First-principles data

[PBE+D2] InGaS2 in P3m1, sheet, 3 ML (remark: doubtful): ionisation energy = 5.8 eV
[r²SCAN+D3(BJ)-ATM] InGaN2 in Cm, (010) facet, d_slab = 5.0 Å: ionisation energy = 5.5 eV
[DFT-r2SCAN] SnSiO4 in Cmmm, (010) surface, 6.5 Å film: ionisation energy = 7.8 eV
[HSE06@PBE] Bi4Sb2Te9, sheet: ionisation energy = 5.4 eV
[r²SCAN+rVV10] rhombohedral dibismuth triselenide, sheet, 2 ML: ionisation energy = 5.8 eV
[HSE06@PBE] Ga3AlAs4 in P3m1, (11-20) facet, d_slab = 4.0 Å: ionisation energy = 6.0 eV
[DFT (LDA)] Mg2ZnCl6, sheet: ionisation energy = 8.1 eV
[DFT-PBEsol] SnGeSTe in R3m, (11-20) facet, d_slab = 8.3 Å: ionisation energy = 4.7 eV
[HSE06@PBE] lithium metaborate in P21/c, (010) facet, d_slab = 10.9 Å: ionisation energy = 7.8 eV
[DFT-PBEsol] ZrO2 in P42/nmc, (100) surface, 5.4 Å film: ionisation energy = 5.0 eV
[DFT-PBE] Cd5HgSe3Te3 in Cm, (010) surface, 6.7 Å film: ionisation energy = 5.3 eV
[r²SCAN+D3(BJ)] In4Se3S in Cm, sheet, 2 ML (remark: doubtful): ionisation energy = 5.9 eV
[HSE06@PBE] KSr2AsI2 in P-6m2, (11-20) surface, 4.5 Å film: ionisation energy = 3.9 eV
[DFT-PBEsol] InGa2P3 in Imm2, (010) facet, d_slab = 17.7 Å: ionisation energy = 5.3 eV
[HSE06@PBE] 1T-stannic selenide, sheet, 2 ML: ionisation energy = 6.4 eV
[DFT-PBEsol] MgZnO2 in R3m, (11-20) facet, d_slab = 4.8 Å: ionisation energy = 5.5 eV
[DFT-PBE] CuInSe2 in Pmn21, (100) surface, 6.2 Å film: ionisation energy = 5.0 eV [experimental value: CuInSe2 (I-42d): ionisation energy 5.65 eV (single crystal, (011) face, photoelectron spectroscopy)]
[PW91] barium monotelluride, (110) film, film thickness ~10 Å: ionisation energy = 4.1 eV
[DFT-PBEsol] scheelite hafnium germanate, (001) facet, d_slab = 5.3 Å: ionisation energy = 7.2 eV
[PW91] Al2InGa3Sb6 in P31m, (10-10) facet, d_slab = 19.7 Å: ionisation energy = 4.6 eV
[DFT-PBEsol] Hf2S3Se, sheet: ionisation energy = 5.9 eV
[DFT-HSE06] Mg4TeSe3 in R3m, (11-20) surface, 8.7 Å film: ionisation energy = 6.4 eV
[PBE+D3(BJ)] PbSnBr6 in R3, sheet, thickness 1 layer (remark: doubtful): ionisation energy = 6.9 eV
[DFT-PBEsol] Hf3S4Se2, sheet (remark: doubtful): ionisation energy = 5.9 eV
[PBE+D3(BJ)] HfZrSe4 in C2/m, sheet, 2 ML: ionisation energy = 5.5 eV
[DFT-HSE06] 2H-WTe2 in P63/mmc, sheet, 1 layer: ionisation energy = 5.0 eV
[DFT (LDA)] NaH in Fm-3m, (110) surface, 11.9 Å film: ionisation energy = 4.0 eV
[DFT-PBEsol] vacancy-ordered double perovskite Cs2SnCl6 in Fm-3m, (110) surface, 3.7 Å film: ionisation energy = 7.0 eV
[PBE0@PBE] zincblende gallium(III) antimonide, (110) facet, d_slab = 17.1 Å: ionisation energy = 5.1 eV [experimental value: ionisation energy 4.76 eV (single crystal, (110) face, photoelectric threshold)]
[DFT (LDA)] wurtzite aluminum monophosphide in P63mc, (11-20) facet, d_slab = 7.7 Å: ionisation energy = 6.0 eV
[DFT-PBE] cubic KSF, (110) facet, d_slab = 8.8 Å: ionisation energy = 8.3 eV
[LAK] CsSbO2 in C2/c, (001) facet, d_slab = 7.1 Å: ionisation energy = 4.5 eV